DFT results

Sc$_2$GeSb$_2$Se$_7$ (P$\bar{3}$m1) / HSE06 / calculated smallest valence-to-conduction band gap at the same k-point 0.767 eV
ordered CsNbI$_{1.5}$Br$_{1.5}$ (Amm2) / LDA (remark: doubtful) / harmonic average of the effective mass of holes over crystal directions 1.183 mₑ
RuCoPtAl$_3$ (P4mm) / PBE / total magnetic moment per atom 0.0 Bohr magnetons per atom
NbTi$_3$Si$_3$Ge (Pm) / PBE / volume 15 Å³ per atom
Li$_7$NbAs$_4$ (C2/c) / PET-OMat-S+D3(BJ) (machine-learned potential) / modulus of rigidity (Hill average) 26.25 GPa / Hill Young's modulus E$_H$ 65.63 GPa / polycrystalline Poisson's ratio ν (Hill average) 0.250 / polycrystalline longitudinal elastic wave velocity v$_l$ 4.748 km s⁻¹ / speed of sound (shear waves, polycrystal) 2.741 km s⁻¹ / elastic Debye temperature θ$_D$ 349.1 K
wurtzite indium nitride (P6$_3$mc), -0.5% (11$\bar{2}$0) biaxial strain / GFN1-xTB (tight binding) (remark: without LO-TO splitting) / ω$_{max}$(Γ) 434 cm-1; vs expt.: InN (F-43m): highest zone-centre phonon = 457 cm⁻¹ (film, Raman scattering)
Ti$_2$MoN$_3$ (Immm) / PET-OMat-S (machine-learned potential) / modulus of rigidity (Hill average) 110.6 GPa / Hill Young's modulus E$_H$ 293.0 GPa / polycrystalline Poisson's ratio ν (Hill average) 0.324 / polycrystalline longitudinal elastic wave velocity v$_l$ 8.011 km s⁻¹ / speed of sound (shear waves, polycrystal) 4.086 km s⁻¹ / elastic Debye temperature θ$_D$ 637.8 K
In$_5$ScN$_6$ (Pmm2) / PBE / K$_0$ 124 GPa
ordered Sn$_{0.25}$Si$_{0.25}$Ge$_{0.5}$ (P$\bar{4}$m2), uniaxial strain ∥ [001]: +3.6% / WC / strain energy E$_s$ 6.928 meV per atom / uniaxial normal stress (compression negative) 2.482 GPa
KAgBrI (R3m) / MACE-MPA-0 (machine-learned potential) (remark: without LO-TO splitting) / ω$_{max}$(Γ) 117 cm-1
tetragonal dimanganese antimonide (P4/nmm), uniaxial strain ∥ [001]: -1.5% / PET-OMat-S (machine-learned potential) / strain energy E$_s$ 1.540 meV per atom / uniaxial normal stress (compression negative) 0.688 GPa
Mg$_4$As$_2$O$_9$ (P$\bar{3}$c1) / PBE (remark: without LO-TO splitting) / ω$_{max}$(Γ) 720 cm-1
AgLi$_7$O$_4$ (Cm) / SevenNet-0 (machine-learned potential) (remark: without LO-TO splitting) / ω$_{max}$(Γ) 607 cm-1
Ag$_4$Bi (Ccce), at 1 GPa / r2SCAN / calculated band gap 0.0 eV
Cu$_2$MnSn (Cmcm), -2.25% (100) biaxial strain / r2SCAN / total magnetic moment per atom 1.0 Bohr magnetons per atom; vs expt.: unstrained Cu2MnSn (Fm-3m): saturation moment per atom = 1.02 μB
CdI2 (R-3m) / PBE0@PBE / calculated smallest valence-to-conduction band gap at the same k-point 3.711 eV; vs expt.: CdI2 (P63mc): smallest direct gap = 3.8 eV (at an unstated temperature, by optical reflectivity, on a single crystal)
wurtzite-derived zinc silicon nitride / PBEsol / volume 10 Å³ per atom
ordered Ta$_{0.5}$Nb$_{2.5}$CN$_2$ (C2/m) / r2SCAN / enthalpy of formation -1.0 eV/atom
BaCuF$_4$ (Cmc2$_1$) / PBEsol / distance from copper to the furthest atom in its first coordination sphere 2.183 Å
ordered W$_{0.5}$Mo$_{0.5}$S$_2$ (R3m) / LDA / CBM effective mass 0.58 mₑ
monoclinic zirconia / LDA / unit-cell parameter a 5.092 Å / lattice constant b 5.191 Å / lattice parameter c 5.244 Å / ρ 5.987 g/cm^3 / avg. NN distance r$_{NN}$ 2.075 Å / conventional unit cell angle β 99.46 degrees; vs expt.: a = 5.147, b = 5.205, c = 5.319 Å (powder XRD, on the paper's own axes), density = 5.89 g/cm³ (monoclinic, 298 K)
SrZrO$_3$ (strontium zirconate) (Pnma) / MACE-MPA-0 (machine-learned potential) / volume 14 Å³ per atom; vs expt.: volume = 13.79 Å³/atom (diffraction)
HfSiO$_4$ (hafnium silicate) (Imm2), at 7.5 GPa / r2SCAN / CBM effective mass 0.63 mₑ
ordered W$_{0.5}$Mo$_{0.5}$N (P$\bar{3}$m1), -1.5% (0001) biaxial strain / PBEsol / volume 10 Å³ per atom
Si$_2$As$_3$PO$_{14}$ (P1) / RPBE / harmonic average of the effective mass of holes over crystal directions 2.439 mₑ
ZrMoC$_2$ (P4/mmm), uniaxial strain ∥ [001]: +0.75% / PBEsol / DOS within ~0.2 eV of E$_F$ 0.420 states/eV per atom / average v$_F$ 6.311 10⁵ m/s / strain energy E$_s$ 1.162 meV per atom / uniaxial normal stress (compression negative) 4.326 GPa
WN (tungsten mononitride) (P6$_3$mc) / PBE / volume 12 Å³ per atom; vs expt.: WN (P-6m2): volume = 10.23 Å³/atom (diffraction)
HfNb2CN2 (Imm2) / PBEsol / distance from carbon to the furthest atom in its first coordination sphere 2.208 Å
Mn$_2$PtPd (Pmmm), uniaxial strain ∥ [100]: +2.4% / PBEsol / calculated band gap 0.0 eV
NiCl$_2$ (nickel chloride), isolated sheet / PBEsol / enthalpy of formation -0.7 eV/atom
Mg$_2$CuO$_3$ (Immm), uniaxial strain ∥ [010]: -1.6% / MACE-MPA-0 (machine-learned potential) / volume 10 Å³ per atom
CuCoS$_2$ (R$\bar{3}$m) / PBEsol / enthalpy of formation -0.4 eV/atom